Calculated properties

DFT-PBEsol predicts that tetragonal CeCuOS (P4/nmm) has a lattice constant a of 3.838 Å, a unit-cell parameter c of 8.327 Å, a ρ of 6.816 g/cm^3 and an average nearest-neighbor distance of 2.338 Å. Experiment gives CeCuOS (P4/nmm) a = 3.923, c = 8.348 Å (diffraction).

DFT-r2SCAN gives cubic AgAsF₆Rb₂ (Fm3̄m) a formation energy of -2.31 eV/atom.